Simulation summary

[DFT-r2SCAN] FeSi-type osmium monosilicide (#198), cobalt on the osmium site (CoOs), x_Co = 25%: calculated energy gap between occupied and unoccupied states = 0.000 eV
[DFT (LDA)] ZrHf2C3 (#12): electronic density of states near the Fermi level (within about 0.4 eV) = 0.154 states/eV per atom
[PBE+D3(BJ)] Sb4SeS3I4 (#6): volume = 29.3 Å³/atom
[DFT-PBEsol] SnSiGe2 (#122), (110) surface, 8.3 Å layer with hydrogen surface passivation: EA = 3.59 eV
[PET-MAD-S 1.6 (machine-learned potential)] Cd2Al4Se3S5 (Cm): Voigt–Reuss–Hill shear modulus = 32.54 GPa, aggregate Young's modulus Y (VRH) = 86.21 GPa, highest Gamma-point phonon wavenumber of the calculated cell = 409.5 cm^-1, formation energy referenced to the I41/amd phases of CdAl2S4 and CdAl2Se4 = 12.54 meV atom⁻¹, νH = 0.325, speed of sound (longitudinal, polycrystalline) = 5.474 km/s
[RPBE] MoFeAl (I4mm), (100) surface, 5.7 Å film (remark: doubtful): work function Φ = 4.08 eV
[DFT-PBE] Ti2Pt2GeSi (#160), vanadium on the titanium site (10-fold site), -0.8% biaxial strain in the (0001) plane (cubic {111}), 1 in 8 substituted: net magnetic moment of the simulation cell (spin only) = 1 Bohr magnetons, max. atomic spin moment ms = 1.105 Bohr magnetons
[DFT-PBE] aluminum phosphate (AlPO4) (#82), germanium on the phosphorus site (GeP), 1 out of 5: net magnetic moment of the simulation cell (spin only) = 1 Bohr magnetons, max. atomic spin moment ms = 0.152 Bohr magnetons
[DFT-PBE] PdAuAl4 (R-3m), (11-20) surface, 4.2 Å film: work function Φ = 4.48 eV
[DFT-r2SCAN] SrZrNi4P4 (C2/m), neutral P vacancy (site 1 of 2), 30-atom cell, from the pure elements: energy of formation = 2.34 eV
[r2SCAN+D3(BJ)-ATM] lithium niobate (LiNbO3) (#15), (001) surface, 9.8-Å-thick slab: E_vac − E_VBM = 6.51 eV
[SevenNet-l3i5 (machine-learned potential)] Zn2SnSiO6 (R3): Voigt–Reuss–Hill shear modulus = 93.33 GPa, aggregate Young's modulus Y (VRH) = 241.8 GPa, highest Gamma-point phonon wavenumber of the calculated cell = 715.0 cm^-1, formation energy referenced to the R3c phases of ZnSnO3 and ZnSiO3 = 5.829 meV atom⁻¹, νH = 0.295, speed of sound (longitudinal, polycrystalline) = 7.271 km/s
[DFT-PBEsol] Te (Pm-3m), (111) surface, 3.6 Å film: work function Φ = 4.08 eV [measured: Te (A8, P3121): work function = 4.73 eV (thermionic)]
[DFT-r2SCAN] HfWC, (11-20) film, about 8 Å thick, with Ta for the outermost Hf: work function Φ = 3.82 eV
[DFT-HSE06] rock-salt strontium oxide (#225): calculated width of the largest electronic gap close to EF = 4.750 eV, calculated energy gap between occupied and unoccupied states = 4.750 eV [measured: band gap = 5.8 eV]
[DFT-r2SCAN] NaLaZrTiO6 (#10): conduction-band effective mass = 0.77 mₑ
[r2SCAN+D3(BJ)] NaGa4 (I4/mmm), neutral B interstitial, 25-atom cell, Ga-rich (remark: doubtful: it includes the strain energy of another functional's geometry): energy of formation = 2.76 eV
[PBE0] Li2CuW2O8 (#2): calculated band gap = 4.22 eV
[rev-vdW-DF2] silver (Ag) (#225) (remark: doubtful): electronic density of states near the Fermi level (within about 0.2 eV) = 0.260 states/eV per atom
[DFT-PBEsol] Ge2SiH, nanosheet, outermost H replaced by F: E_vac − E_VBM = 6.91 eV
[rSCAN] sodium yttrium sulfide (NaYS2) (#166), (11-20) surface, 3.9-Å-thick slab: E_vac − E_VBM = 5.91 eV
[DFT-PBE] Ca2PbF6 (#164), (10-10) surface, 3.5-Å-thick slab: E_vac − E_VBM = 7.58 eV
[rev-vdW-DF2] SnBi2Se2Te2 (#160), nanosheet, 1-layer slab (remark: doubtful): E_vac − E_VBM = 4.67 eV
[DFT-PBE] ScInGaN3 (P3m1), neutral N vacancy (next to 3 In and 3 Sc), 24-atom cell (remark: doubtful: the moment doesn't fit the electron count, so bands are partly filled on this k-mesh): net magnetic moment of the simulation cell (spin only) = 0.793 Bohr magnetons, max. atomic spin moment ms = 0.082 Bohr magnetons
[DFT (LDA)] 1T-NbSe2 (P-3m1), sheet, 2 layers: calculated band gap = 0.00 eV [measured: bulk NbSe2 (P63/mmc): band gap = 0 eV (a metal, no gap)]
[DFT (LDA)] PbSb2Te4 (#166), nanosheet, 1-layer slab: E_vac − E_VBM = 5.33 eV
[DFT-r2SCAN] LiBO2 (P21/c): E_f = -2.59 eV per atom [measured: formation enthalpy = -1019.2 kJ/mol (298.15 K)]
[DFT-PBEsol] rock-salt TiN (Fm-3m): electronic density of states near the Fermi level (within about 0.4 eV) = 0.396 states/eV per atom
[DFT-PBE] scheelite-type yttrium orthovanadate, (001) surface, 5.7-Å-thick slab: EA = 4.24 eV
[DFT-PBE] InAl2GaO6 (#146), silicon on the aluminum site (SiAl) (site 1 of 2), x_Si = 25%: lattice constant a = 5.097 angstrom, unit cell dimension c = 13.31 angstrom, average bond length at the dopant site (6 nearest neighbors) = 1.851 angstrom, relative variation of the volume per atom = -0.174 %
[DFT-PBEsol] bismuth telluride (Bi2Te3), silicon on the bismuth site (SiBi) in a sheet, x_Si = 7.14%: separation of the outermost nuclei along the surface normal = 7.556 angstrom, average bond length at the dopant site (6 nearest neighbors) = 2.845 angstrom, per-atom area change ΔA/A0 = -1.163 %
[SevenNet-l3i5 (machine-learned potential)] hexagonal close-packed rhenium, (11-20) surface, 11.0-Å-thick slab: surface formation energy = 2.79 J/m2